Computed values

| Formula | Symmetry | Case | Functional | Remark | Result | lab value |
|---|---|---|---|---|---|---|
| spinel Sc₂MgSe₄ | Fd3̄m | - | LDA | - | volume 23.7 Å³ per atom | - |
| Ba₄SSe₃ | P4/mmm | - | LDA | - | volume 33.5 Å³ per atom | - |
| LiNbO3-type zinc metatitanate | R3c | (0001) biaxial strain, ε = -1.5% | LDA | - | strain energy 5.943 meV atom⁻¹; mean in-plane stress (negative in compression) -6.143 GPa | - |
| CuAuIn₄ | P4/mmm | - | mBEEF | - | density of states within about 0.2 eV of the Fermi energy 0.324 states/eV per atom | - |
| L12 Ni₃Sn | - | under uniaxial strain of +0.8% in the [001] direction | HISS | - | density of states within about 0.2 eV of the Fermi energy 0.297 states/eV per atom; mean Fermi speed 3.280 10⁵ m/s; strain energy 0.350 meV atom⁻¹; tension-positive uniaxial stress 1.282 GPa | - |
| CS₁₄ | R3̄m | - | RS-DDH | - | calculated band-gap energy 4.45 eV | - |
| Lu₃Sb₂S | P3̄m1 | - | MACE-MPA-0 (machine-learned potential) | - | formation energy from the elements -1.26 eV/atom | - |
| CrMoCo8 | P4/m | - | r2SCAN | doubtful | volume 11.5 Å³ per atom | - |
| Ga₃BN₂P₂ | P4̄m2 | - | TASK | doubtful | mh* (harmonic average over directions) 0.313 m₀ | - |
| HfSnPtSe₆ | R3 | under 3 GPa | HSE06+D3(BJ) | - | calculated minimum direct band gap 1.546 eV | - |
| Y₄Ga₂Al | R3̄m | - | SevenNet-0 (machine-learned potential) | - | Voigt–Reuss–Hill shear modulus 14.24 GPa; aggregate Young's modulus Y (VRH) 39.30 GPa; second-order elastic constant C11 75.35 GPa; second-order elastic constant C12 48.74 GPa; second-order elastic constant C13 39.86 GPa; second-order elastic constant C33 82.31 GPa | - |
| ScCo₂Sn | Fm3̄m | (001) biaxial strain, ε = -1.5% | MS1 | - | volume 14.6 Å³ per atom | unstrained ScCo2Sn (Fm-3m): volume = 14.81 Å³/atom (diffraction) |